Computed values

compound; space group; system; lab value; functional; result
zinc diarsenide (ZnAs2); I4122; -; ZnAs2 (P21/c): volume 23.29 Å³/atom (diffraction); r²SCAN; V/N 21 Å³ per atom
Ti2NbTa2C5; R3m; -; -; r²SCAN; "length of lattice vector a 3.128 Å; lattice constant c 38.24 Å"
tetragonal rutile stannic oxide; -; (100) surface plane, thickness t = 11.9 Å; bulk SnO2 (P42/mnm): band gap 3.64 eV; PBE0@PBE; computed minimum direct energy gap 3.856 eV
AgHgAsS3; Cc; -; -; PBEsol; electron band mass 0.65 m_e
zinc-blende Si0.5Ge0.5; -; -; -; PBEsol; bulk modulus B 81 GPa
LaPtGe; I41md; (110) surface plane, thickness t = 6.1 Å; -; PBE; "nearest-neighbor distance averaged over all atoms 2.646 Å; slab thickness d between the centres of the outermost atoms 4.550 Å; shortest interatomic distance 2.456 Å"
cubic cesium iodide; -; -; volume 47.62 Å³/atom (diffraction); MACE-MPA-0 (machine-learned potential); V/N 51 Å³ per atom
TaNb; Pm-3m; -; -; vdW-DF-cx; V/N 18 Å³ per atom